Calculated properties

crystal & symmetry & system & theory & remark & θD from elastic constants [K] & experimental value \\
\hline
NiTlS & #12 & - & PBEsol & - & 120.5 & - \\
SrIn & #194 & - & HSE12s & - & 174.0 & - \\
Mg2FeTaN4 & #10 & - & SevenNet-0 (machine-learned potential) & not the ground state & 457.9 & - \\
Ag2AlGaSSe3 & P1 & - & PBEsol & - & 214.8 & - \\
HfTa2Co3Zn6 & #35 & - & PBEsol & - & 335.2 & - \\
LiO2Cl & #63 & - & vdW-DF2 & - & 350.0 & - \\
Pb2SnTiO6 & #99 & - & SevenNet-l3i5 (machine-learned potential) & - & 333.9 & - \\
RbCrS2 & C2/c & - & PET-OMat-S (machine-learned potential) & doubtful: it relaxed to a cell whose proportions differ from the given one's by over 8% & 187.4 & - \\
BaZn2 & #74 & - & HSE06 & - & 129.6 & - \\
NbZn2Al & #123 & - & PBEsol & - & 483.7 & - \\
NiTa2H12 & #2 & - & rVV10 & - & 438.2 & - \\
KYS2 & R-3m & - & r2SCAN & - & 352.8 & - \\
Ba4Se3 & C2/m & on the lattice of Sr4Se3 & PBEsol & - & 122.6 & - \\
Pb2HfS4 & #55 & - & r2SCAN & - & 183.2 & - \\
Sn4CSi3 & #38 & - & MACE-MPA-0 (machine-learned potential) & - & 258.7 & - \\
Ge2MgSSe2 & #164 & - & r2SCAN & - & 357.7 & - \\
TiTa2W8 & #12 & - & r2SCAN & - & 326.1 & - \\
kesterite Cu2ZnGeS4 & I-4 & - & HSE12s & - & 354.8 & Cu2ZnGeS4 (I-42m): Debye temperature 340 K (polycrystal, from elastic constants, from ultrasonic pulse-echo speeds of sound) \\
LiAlS2 & #122 & - & PBEsol & - & 390.0 & - \\
In3GaN2As2 & Pmm2 & - & PET-MAD-S 1.6 (machine-learned potential) & - & 300.7 & - \\
InAlBP3 & #44 & - & MACE-MPA-0 (machine-learned potential) & - & 378.3 & - \\
Al6N5Sb & #146 & - & PBEsol & - & 616.0 & - \\
SrCoAl2 & #11 & - & r2SCAN & - & 376.1 & - \\
AuS & #14 & - & rev-vdW-DF2 & - & 175.0 & - \\
Ba3ZnAlSn2 & #44 & - & PBEsol & - & 184.5 & - \\
Li2RaTiSe4 & #121 & - & PBEsol & - & 188.7 & - \\
In2WO6 & I-42m & - & LDA & - & 363.0 & - \\
WMoRu2 & P4/mmm & - & PBEsol & - & 430.9 & - \\
Hf3Zr3Ta2N2 & Fmmm & - & PBEsol & - & 369.3 & - \\
Cd2NiC10N4O8H14Cl4 & #2 & - & HSE06 & - & 270.3 & - \\
TiCo2Ga & Fm-3m & - & AM05 & - & 476.1 & - \\
KGaBr6 & #1 & - & r2SCAN & - & 88.67 & - \\